When CoPt3GeSi3 (Pm) (biaxially strained by +2% in the (010) plane, cell otherwise fixed) is calculated with DFT-PBEsol, the theoretical band gap is 0.00 eV. When TiSiC2 (P3m1) (P3m1-type order, 12% pairs of dissimilar atoms) is calculated with DFT-PBE, the theoretical band gap is 0.71 eV. When C15 LaNi2 (Fd-3m) (ε_biax = +0.5% in the (110) plane) is calculated with DFT-PBE, the density of states N(E) averaged over approximately E_F ± 0.2 eV is 0.601 states/eV per atom, the energy difference ΔE with respect to the unstrained lattice is 0.300 meV/atom and the average of the two in-plane principal stresses (tension taken as positive) is 0.662 GPa. When CdZn5S3Se3 (P3m1) is calculated with DFT-HSE06, the theoretical band gap is 2.23 eV. We ran DFT-PBEsol on LaMnGa2 (P4/mmm) (+1.2% biaxial strain in the (001) plane) and found that its lattice constant a is 3.321 angstrom, its unit cell dimension c is 6.955 angstrom, its theoretical density is 7.215 g/cc, its average nearest-neighbor distance ⟨d_NN⟩ is 2.786 angstrom, its shortest bond length from Mn to its first coordination sphere is 2.691 angstrom and its distance from manganese to the furthest atom in its first coordination sphere is 2.691 angstrom. We ran DFT-PBE on HfZr2TiO8 (Pmm2) and found that its average volume per atom is 11.2 Å³/atom. We ran DFT-PBEsol on Mg3CTe (Pm-3m) (ε_biax = +1.2% in the (001) plane) (remark: doubtful) and found that its average electronic part of the relative permittivity is 12.25. When fluorite-type nickel disilicide (ε_biax = +1.5% in the (001) plane) is calculated with MACE-MPA-0 (machine-learned potential) (remark: without LO-TO splitting), the ω_max(Γ) is 282 cm⁻¹. We ran PET-MAD-S 1.6 (machine-learned potential) on Hf2Ti3NbN6 (C2/m) (ε_biax = -2% in the (001) plane) and found that its energy difference ΔE with respect to the unstrained lattice is 14.57 meV/atom and its average of the two in-plane principal stresses (tension taken as positive) is -11.57 GPa. When NaCdP (P6_3mc) is calculated with HSEsol, the theoretical band gap is 0.77 eV. When ordered Ga0.25Sc0.5In0.25N (I4/mmm) is calculated with MACE-MPA-0 (machine-learned potential), the lowest zone-center optical phonon frequency (negative if imaginary) is -95.45 cm⁻¹. We ran PBE0@PBE on HfZrCl8 (P2) (+1.5% biaxial strain in the (001) plane, other dimensions held) and found that its theoretical E_g^dir is 6.045 eV. We ran DFT-r2SCAN on cubic antiperovskite Ca3PbO and found that its average volume per atom is 22.8 Å³/atom. Measurements on Ca3PbO (Pm-3m) find a volume of 22.77 Å³/atom (diffraction). When ScIn3Ga2N6 (Cm) (keeping the ScIn3Al2N6 lattice) is calculated with BLYP, the electron effective mass is 0.15 m0. When ZrSnS3Se (P3m1) ([1-100] axis strained uniaxially by +1.5%) is calculated with PBE+D3(BJ), the mean transverse strain ε_trans is -0.343 %. When NbP (niobium phosphide) (P-6m2) (biaxially strained by +1.5% in the (0001) plane, cell otherwise fixed) is calculated with PET-OMAD-S (machine-learned potential) (remark: without LO-TO splitting), the ω_max(Γ) is 351 cm⁻¹. As measured, unstrained NbP (I41md) has a highest zone-centre phonon of 391 cm⁻¹ (single crystal, Raman at room temperature). When ordered Mg0.5Zn0.5O (R-3m) (ε_biax = -2% in the (0001) plane) is calculated with WC, the orientationally averaged effective hole mass (harmonic average) is 1.046 m0. We ran DFT-r2SCAN on ScMnGe2O7 (Cmme) and found that its theoretical band gap on the k-point mesh, which may exceed the true gap (0 if below 0.1 eV) is 2.10 eV. We ran DFT-PBEsol on ZrTaNbN3 (Amm2) and found that its theoretical band gap is 0.00 eV. We ran PBE+D3(BJ) on In2AlTe2S2 (P3m1) (at p = 4.5 GPa) and found that its lattice constant a is 4.087 angstrom, its theoretical density is 5.415 g/cc, its average nearest-neighbor distance ⟨d_NN⟩ is 2.568 angstrom, its shortest bond length from Te to its first coordination sphere is 2.687 angstrom, its distance from tellurium to the furthest atom in its first coordination sphere is 2.941 angstrom and its ΔV/V_0 is -7.459 %. We ran HSE06@PBE on 10H-silicon carbide (P3m1) and found that its theoretical band gap is 2.94 eV. In the lab, SiC (6H, P63mc) shows a band gap of 2.9 eV (298 K). We ran DFT-PBEsol on C15 HfV2 (Fd-3m) (ε_biax = +2% in the (001) plane) and found that its density of states N(E) averaged over approximately E_F ± 0.2 eV is 2.067 states/eV per atom, its energy difference ΔE with respect to the unstrained lattice is 1.362 meV/atom and its average of the two in-plane principal stresses (tension taken as positive) is 1.105 GPa. We ran DFT-PBE on MnFeAs2O6 (Cm) and found that its total magnetic moment per atom is 0.85 μB/atom. When Ru5Ni (P-6m2) is calculated with DFT (LDA), the density of states N(E) averaged over approximately E_F ± 0.2 eV is 0.944 states/eV per atom.